AlSb (+2.4% (111) biaxial strain, out-of-plane dimension fixed) was studied in r2SCAN+D3(BJ), where its calculated E_g equals 1.2 eV. As measured, unstrained AlSb (F-43m) has a band gap of 1.6 eV.